DFT results

Q: What does MACE-MPA-0 (machine-learned potential) give for Ba2MnCoO6 (P4/mmm) (remark: without LO-TO splitting)?
A: The highest phonon wavenumber at q = 0 (without LO–TO splitting) is 455 1/cm.

Q: What does GGA-PBEsol give for L10 NiCu (-2.4% biaxial strain parallel to (001), zero out-of-plane strain) (remark: without LO-TO splitting)?
A: The highest phonon wavenumber at q = 0 (without LO–TO splitting) is 317 1/cm.

Q: What does GGA-PBEsol give for anatase TiO2 (I41/amd) (+4.5% shear strain between [100] and [001]) (remark: without LO-TO splitting)?
A: The highest phonon wavenumber at q = 0 (without LO–TO splitting) is 626 1/cm.
Measurements on unstrained TiO2 (anatase, I41/amd) find a highest zone-centre phonon of 639 cm⁻¹ (powder, Raman).

Task: estimate the GGA-PBE result for ordered Si$_{0.5}$Ge$_{0.5}$ (R3m) (remark: without LO-TO splitting).
Answer: highest phonon wavenumber at q = 0 (without LO–TO splitting) 449 1/cm
Measurements on Si0.5Ge0.5 (diamond-type random alloy, Fd-3m) find a highest zone-centre phonon of 490 cm⁻¹ (film, 300 K, Raman scattering).

Q: What does GGA-PBEsol give for cubic GaN (using the AlN cell parameters) (remark: without LO-TO splitting)?
A: The highest phonon wavenumber at q = 0 (without LO–TO splitting) is 600 1/cm.
In the lab, unstrained GaN (F-43m) shows a highest zone-centre phonon of 552 cm⁻¹.

Q: What does GGA-PBEsol give for LiAgCl$_{2}$ (P4/mmm) (remark: without LO-TO splitting)?
A: The highest phonon wavenumber at q = 0 (without LO–TO splitting) is 208 1/cm.

Task: estimate the LDA result for In$_{4}$AsN$_{3}$ (P$\bar{4}$3m) (remark: without LO-TO splitting).
Answer: highest phonon wavenumber at q = 0 (without LO–TO splitting) 477 1/cm

Task: estimate the PET-OMAD-S (machine-learned potential) result for CsGaCuAs2 (P-4m2) (remark: without LO-TO splitting).
Answer: highest phonon wavenumber at q = 0 (without LO–TO splitting) 238 1/cm

Task: estimate the PBE+D3 result for InSe (R3m) (+1.5% (0001) biaxial strain) (remark: without LO-TO splitting).
Answer: highest phonon wavenumber at q = 0 (without LO–TO splitting) 214 1/cm
In experiments on unstrained InSe (gamma (layered), R3m), the highest zone-centre phonon is 227 cm⁻¹ (Raman).

Task: estimate the PBE+D3(BJ) result for Bi$_{2}$Pd (I4/mmm) (+2.4% (001) biaxial strain) (remark: without LO-TO splitting).
Answer: highest phonon wavenumber at q = 0 (without LO–TO splitting) 102 1/cm

Q: What does SevenNet-l3i5 (machine-learned potential) give for Sr$_{2}$AsF (P4/mmm) (remark: without LO-TO splitting)?
A: The highest phonon wavenumber at q = 0 (without LO–TO splitting) is 212 1/cm.

Task: estimate the PET-OMAD-S (machine-learned potential) result for InB$_{3}$Al$_{2}$N$_{6}$ (P3m1) (remark: without LO-TO splitting).
Answer: highest phonon wavenumber at q = 0 (without LO–TO splitting) 1216 1/cm

Task: estimate the SevenNet-0 (machine-learned potential) result for SrRu$_{2}$As$_{2}$ (I4/mmm) (-2% uniaxial deformation along [100]) (remark: without LO-TO splitting).
Answer: highest phonon wavenumber at q = 0 (without LO–TO splitting) 220 1/cm

Task: estimate the PET-OMAD-S (machine-learned potential) result for MgAg$_{2}$SnS$_{4}$ (I$\bar{4}$) (remark: without LO-TO splitting).
Answer: highest phonon wavenumber at q = 0 (without LO–TO splitting) 342 1/cm

Task: estimate the SevenNet-l3i5+D3(BJ) (machine-learned potential) result for ordered Cd$_{0.5}$Hg$_{0.5}$Se (P$\bar{4}$m2) (remark: without LO-TO splitting).
Answer: highest phonon wavenumber at q = 0 (without LO–TO splitting) 182 1/cm

Task: estimate the r²SCAN result for W$_{3}$Re (Immm) (+3% uniaxial deformation along [001]) (remark: without LO-TO splitting).
Answer: highest phonon wavenumber at q = 0 (without LO–TO splitting) 191 1/cm

Q: What does optB88-vdW give for antifluorite Mg2Sn (Fm-3m) (remark: without LO-TO splitting)?
A: The highest phonon wavenumber at q = 0 (without LO–TO splitting) is 225 1/cm.
As measured, Mg2Sn (Fm-3m) has a highest zone-centre phonon of 221 cm⁻¹ (antifluorite, ceramic, 300 K, Raman spectroscopy).

Q: What does PET-MAD-S 1.6 (machine-learned potential) give for AlCu (Pmmn) (remark: without LO-TO splitting)?
A: The highest phonon wavenumber at q = 0 (without LO–TO splitting) is 337 1/cm.

Q: What does MACE-MPA-0 (machine-learned potential) give for ordered TiGa$_{0.5}$Al$_{0.5}$ (P4/mmm) (remark: without LO-TO splitting)?
A: The highest phonon wavenumber at q = 0 (without LO–TO splitting) is 285 1/cm.

Task: estimate the GGA-PBE result for Sn$_{3}$N$_{4}$ (P31c) (remark: without LO-TO splitting).
Answer: highest phonon wavenumber at q = 0 (without LO–TO splitting) 728 1/cm

Q: What does rev-vdW-DF2 give for B$_{2}$NSb (P$\bar{6}$m2) (remark: without LO-TO splitting)?
A: The highest phonon wavenumber at q = 0 (without LO–TO splitting) is 1025 1/cm.

Q: What does GGA-PBEsol give for ordered Mg$_{0.5}$Zn$_{0.5}$O (P$\bar{6}$m2) (remark: without LO-TO splitting)?
A: The highest phonon wavenumber at q = 0 (without LO–TO splitting) is 507 1/cm.

Task: estimate the GGA-PBEsol result for CdZnSSe (Pmm2) (+2.25% (100) biaxial strain) (remark: doubtful: the result may have an error that comes from the set-up or the analysis; without LO-TO splitting).
Answer: highest phonon wavenumber at q = 0 (without LO–TO splitting) 261 1/cm

Q: What does MACE-MPA-0 (machine-learned potential) give for Sr2TiNbO6 (I4/m) (remark: without LO-TO splitting)?
A: The highest phonon wavenumber at q = 0 (without LO–TO splitting) is 704 1/cm.

Task: estimate the GGA-PBE result for CuAu3 (Pm-3m) (remark: without LO-TO splitting).
Answer: highest phonon wavenumber at q = 0 (without LO–TO splitting) 151 1/cm

Task: estimate the MACE-MPA-0 (machine-learned potential) result for Cr$_{3}$AlN (Pm$\bar{3}$m) (remark: without LO-TO splitting).
Answer: highest phonon wavenumber at q = 0 (without LO–TO splitting) 580 1/cm

Q: What does LDA give for Al$_{3}$AsSb$_{2}$ (P3m1) (remark: without LO-TO splitting)?
A: The highest phonon wavenumber at q = 0 (without LO–TO splitting) is 362 1/cm.

Task: estimate the PET-MAD-S 1.6 (machine-learned potential) result for TiWC (P3m1) (at 2.5 gigapascals) (remark: without LO-TO splitting).
Answer: highest phonon wavenumber at q = 0 (without LO–TO splitting) 675 1/cm

Task: estimate the MACE-MPA-0 (machine-learned potential) result for TiSiC$_{2}$ (R3m) (remark: without LO-TO splitting).
Answer: highest phonon wavenumber at q = 0 (without LO–TO splitting) 615 1/cm

Q: What does PET-OMAD-S (machine-learned potential) give for zinc blende CdTe (F$\bar{4}$3m) (-1.5% (001) biaxial strain) (remark: without LO-TO splitting)?
A: The highest phonon wavenumber at q = 0 (without LO–TO splitting) is 148 1/cm.
When unstrained CdTe (F-43m) is measured, the highest zone-centre phonon is 141 cm⁻¹ (Raman scattering).

Q: What does GGA-PBE give for Cd2SnCuO4 (P4mm) (remark: without LO-TO splitting)?
A: The highest phonon wavenumber at q = 0 (without LO–TO splitting) is 521 1/cm.

Task: estimate the PET-OMat-S (machine-learned potential) result for B2 CoAl (Pm$\bar{3}$m) (remark: without LO-TO splitting).
Answer: highest phonon wavenumber at q = 0 (without LO–TO splitting) 326 1/cm